Computed values

Q: What does DFT-PBEsol give for HfZr3O8 [Pm] (+2.4% biaxial strain in the (001) plane, other dimensions held)?
A: The hole effective mass m_h* harmonically averaged over directions is 2.543 m_0, the strain energy is 14.45 meV atom⁻¹ and the average in-plane stress (tensile positive) is 8.150 GPa.

Task: estimate the PBE+D3(BJ) result for PbSnO₂ [P4mm, no. 99] (under uniaxial strain of +2% in the [001] direction, other dimensions fixed).
Answer: hole effective mass m_h* harmonically averaged over directions 2.039 m_0, strain energy 0.384 meV atom⁻¹ and σ_uniaxial (tensile > 0) 0.610 GPa

Q: What does RPBE give for cotunnite-type SrH2 [Pnma] (-3.6% biaxial strain in the (001) plane) (remark: doubtful)?
A: The hole effective mass m_h* harmonically averaged over directions is 2.608 m_0.

In experiments on TiO2 (anatase, I41/amd), the hole mass is 0.8 m_e (298 K).
Q: What does PBE+U give for TiO₂ [P3₁21, no. 152] (remark: doubtful)?
A: The hole effective mass m_h* harmonically averaged over directions is 1.721 m_0.

Task: estimate the vdW-DF-C09 result for SnSi₄C₅ [I4̄m2, no. 119] (remark: doubtful).
Answer: hole effective mass m_h* harmonically averaged over directions 0.535 m_0

Q: What does PBE+D3 give for a sheet of Bi2Te2Se?
A: The hole effective mass m_h* harmonically averaged over directions is 0.328 m_0.

Task: estimate the WC result for PbCd₄Se₅ [Imm2, no. 44] ((010) plane strained biaxially by -0.75%).
Answer: hole effective mass m_h* harmonically averaged over directions 1.915 m_0

Task: estimate the DFT-PBE result for LaScNb2O8 [I-4].
Answer: hole effective mass m_h* harmonically averaged over directions 1.730 m_0

Task: estimate the PBEsol+U result for NaLaTi₂O₆ [P4/mmm, no. 123] (remark: doubtful).
Answer: hole effective mass m_h* harmonically averaged over directions 1.211 m_0

Task: estimate the PBE+rVV10L result for Ge5Si11 [Pm] (-1% biaxial strain in the (001) plane).
Answer: hole effective mass m_h* harmonically averaged over directions 0.175 m_0

Task: estimate the DFT-PBEsol result for NaBiHf2O6 [R3].
Answer: hole effective mass m_h* harmonically averaged over directions 2.523 m_0, VRH shear modulus G 69.56 GPa, Young's modulus (Voigt–Reuss–Hill average) 175.5 GPa, stiffness matrix element C11 235.5 GPa and stiffness matrix element C12 94.99 GPa

Q: What does DFT-PBEsol give for Na₆SnWO₈ [P2, no. 3] ((001) plane strained biaxially by +1.2%) (remark: doubtful)?
A: The hole effective mass m_h* harmonically averaged over directions is 2.528 m_0.

When unstrained MoS2 (2H, P63/mmc) is measured, the hole mass is 0.8 m_e (in the basal plane, 20 K, ARPES).
Task: estimate the non-SCC DFTB+LJ (tight binding) result for 3R-MoS₂ (+0.8% strain applied along the [112̄0] axis).
Answer: hole effective mass m_h* harmonically averaged over directions 0.635 m_0

Q: What does DFT-PBE give for pyrite-type SnO2 [Pa-3] (at 4 GPa) (remark: doubtful)?
A: The hole effective mass m_h* harmonically averaged over directions is 2.219 m_0.

Task: estimate the revPBE result for Ga₆P₅As [P4̄m2, no. 115] (-1% strain applied along the [100] axis).
Answer: hole effective mass m_h* harmonically averaged over directions 0.210 m_0

Q: What does LAK give for BaCa₂Bi₂ [P3̄m1, no. 164]?
A: The hole effective mass m_h* harmonically averaged over directions is 0.331 m_0.

Task: estimate the DFT-PBE result for Pb₆SnTe₇ [R3̄, no. 148] (remark: doubtful).
Answer: hole effective mass m_h* harmonically averaged over directions 0.086 m_0

Task: estimate the DFT-r2SCAN result for InGaAlN₃ [P6₃mc, no. 186].
Answer: hole effective mass m_h* harmonically averaged over directions 0.528 m_0, VRH shear modulus G 89.18 GPa, Young's modulus (Voigt–Reuss–Hill average) 228.8 GPa, stiffness matrix element C11 298.8 GPa and stiffness matrix element C12 115.3 GPa

Q: What does DFT-PBE give for rosiaite-type CaSb₂O₆ ((101̄0) plane strained biaxially by +2.4%)?
A: The hole effective mass m_h* harmonically averaged over directions is 3.576 m_0.

Task: estimate the r2SCAN+rVV10 result for GaAl₅P₃As₃ [P3m1, no. 156] ((0001) plane strained biaxially by +2%).
Answer: hole effective mass m_h* harmonically averaged over directions 0.302 m_0

When unstrained LiLa2RuO6 (P21/c) is measured, the ordered moment is 2.2 μB (for Ru, give or take 0.2, by neutron diffraction).
Q: What does TPSS give for LiLa2RuO6 [P21/c] (-2.25% biaxial strain in the (010) plane)?
A: The hole effective mass m_h* harmonically averaged over directions is 2.206 m_0 and the highest spin magnetic moment among all atomic sites is 1.905 Bohr magnetons.

Task: estimate the DFT-r2SCAN result for Al₃PAs₂ [Imm2, no. 44].
Answer: hole effective mass m_h* harmonically averaged over directions 0.301 m_0, VRH shear modulus G 47.16 GPa, Young's modulus (Voigt–Reuss–Hill average) 118.4 GPa, Poisson's ratio ν_H in the Hill approximation 0.255 and empirical-model Hv 7.121 GPa

Q: What does DFT-PBE give for TiSiO4 [Cmmm]?
A: The hole effective mass m_h* harmonically averaged over directions is 1.897 m_0, the VRH shear modulus G is 144.5 GPa and the Young's modulus (Voigt–Reuss–Hill average) is 359.9 GPa.

Task: estimate the DFT-PBEsol result for GaAl₄As₅ [Imm2, no. 44].
Answer: hole effective mass m_h* harmonically averaged over directions 0.203 m_0

Q: What does DFT-PBE give for NaBiSn₂O₆ [P4mm, no. 99]?
A: The hole effective mass m_h* harmonically averaged over directions is 1.054 m_0.

Task: estimate the DFT-PBEsol result for KLiBi2O6 [R3] (remark: doubtful).
Answer: hole effective mass m_h* harmonically averaged over directions 2.782 m_0

Task: estimate the r2SCAN+rVV10 result for MoSeS [C2/m, no. 12] ((100) plane strained biaxially by +1%).
Answer: hole effective mass m_h* harmonically averaged over directions 0.776 m_0

In experiments on unstrained AlSb (F-43m), the hole mass is 0.4 m_e.
Q: What does PW91 give for zincblende AlSb ((001) plane strained biaxially by +3%)?
A: The hole effective mass m_h* harmonically averaged over directions is 0.145 m_0.

Q: What does DFT-PBEsol give for CsGeI₃ [P4/mbm, no. 127]?
A: The hole effective mass m_h* harmonically averaged over directions is 0.071 m_0.

Q: What does DFT-PBE give for K2GeBr6 [P4/mnc] (on the lattice of K2SnBr6) (remark: doubtful)?
A: The hole effective mass m_h* harmonically averaged over directions is 1.557 m_0.

Q: What does DFT-PBE give for Li₈S₃O [Pm3̄m, no. 221] ((001) plane strained biaxially by +0.75%)?
A: The hole effective mass m_h* harmonically averaged over directions is 0.800 m_0, the strain energy is 0.523 meV atom⁻¹ and the average in-plane stress (tensile positive) is 0.822 GPa.

Q: What does AM05 give for Sn2SiGeO8 [Pmmm]?
A: The hole effective mass m_h* harmonically averaged over directions is 1.779 m_0.